Simulation summary

We ran r2SCANh on tetragonal AgIn₂AsTe₂ [I4̄m2] and found that its calculated band gap is 0.54 eV.
When the (0001) surface of Mg2YAs2 [P-3m1] (13.7 Å film) is calculated with HSE06, the calculated band gap is 0.00 eV.
When a (110) slab of orthorhombic CaAuIn₂ [Cmcm] (8.4 Å thick layer) is calculated with HISS+SOC, the calculated band gap is 0.00 eV. Measurements on bulk CaAuIn2 (Cmcm) find a band gap of 0 eV (metallic, no gap).
When tetragonal CaIn₂Ir₄Sn₄ [I4̄2m] is calculated with r2SCAN (remark: doubtful: the gap is so narrow that the bands may be crossed or inverted), the calculated band gap is 0.02 eV.
When orthorhombic ordered ZrTe₀.₂₅Se₀.₇₅ [Pmm2] is calculated with HSE06, the calculated band gap is 0.00 eV.
When a (101) slab of tetragonal SrNi₂Ge₂ [I4/mmm] (15.3 Å thick layer) is calculated with HSE06, the calculated band gap is 0.00 eV. As measured, bulk SrNi2Ge2 (ThCr2Si2 type, I4/mmm) has a band gap of 0 eV (a metal, no gap).
We ran WC on Cu2STe [I-42d] and found that its calculated band gap is 0.00 eV.
We ran HSEsol+SOC on orthorhombic PtSnSe [Pca2₁] and found that its calculated band gap is 0.64 eV.
When the (10-10) surface of PtCu2 [P-3m1] (6.9 Å film) is calculated with HSE06, the calculated band gap is 0.00 eV.
When monoclinic Tl₅BiSe₄ [C2/m] is calculated with TASK, the calculated band gap is 1.65 eV.
When the (111) surface of Mg6In2N [Fm-3m] (20.4 Å film) is calculated with HSEsol, the calculated band gap is 0.00 eV.
When hexagonal CaC₁₂ [P6/mmm] is calculated with rev-vdW-DF2, the calculated band gap is 0.00 eV. In experiments on CaC12 (simple cubic), the band gap is 0 eV (a metal, no gap).
We ran HSE06 on a (112̄0) slab of trigonal BaTaRhO₆ [P312] (10.5 Å thick layer) and found that its calculated band gap is 1.88 eV.
When a (112̄0) slab of rhombohedral TaCoNiSi₃ [R3m] (3.9 Å thick layer) is calculated with HSE06, the calculated band gap is 0.00 eV.
When orthorhombic Y₂Al₃ [Cmcm] is calculated with EV93, the calculated band gap is 0.00 eV.
When a (001)-oriented film of TiTaSn (thickness ≈ 7 Å) is calculated with HISS, the calculated band gap is 0.00 eV.